Simulation summary

| Compound | Symmetry | Method | Result | lab value |
|---|---|---|---|---|
| C₁₀H₂₁ClN₂O | #4 | hybrid DFT (HSE06) | computed direct gap Eg^dir 4.03 eV; bandgap calculated with spin–orbit coupling (SOC) 4.03 eV | - |
| Be₂H₈LaLi | #147 | hybrid DFT (HSE06) | computed direct gap Eg^dir 4.36 eV; bandgap calculated with spin–orbit coupling (SOC) 4.23 eV | - |
| F₁₀NaSb₃ | #173 | DFT (r2SCAN) | computed direct gap Eg^dir 5.50 eV; bandgap calculated with spin–orbit coupling (SOC) 5.43 eV | band gap 5.0 eV |
| CuH₆IrNa₂ | #164 | DFT (r2SCAN) | computed direct gap Eg^dir 1.64 eV; bandgap calculated with spin–orbit coupling (SOC) 1.38 eV | - |
| At₇Sb₃Te | #156 | r2SCAN+rVV10 | computed direct gap Eg^dir 1.35 eV; bandgap calculated with spin–orbit coupling (SOC) 0.61 eV; computed minimum direct band gap with spin-orbit coupling 0.69 eV | - |
| Tl2Hg3Se4 | C2/c | r2SCAN+rVV10 | computed direct gap Eg^dir 1.42 eV; bandgap calculated with spin–orbit coupling (SOC) 1.33 eV | optical gap 1.57 eV (at an unstated temperature) |
| C₁₂H₁₂Cl₃FN₄O₃S | #1 | r2SCAN+rVV10 | computed direct gap Eg^dir 3.59 eV | - |
| C3H4CdIN3S | P21/c | r2SCAN+rVV10 | computed direct gap Eg^dir 3.91 eV; bandgap calculated with spin–orbit coupling (SOC) 3.86 eV | - |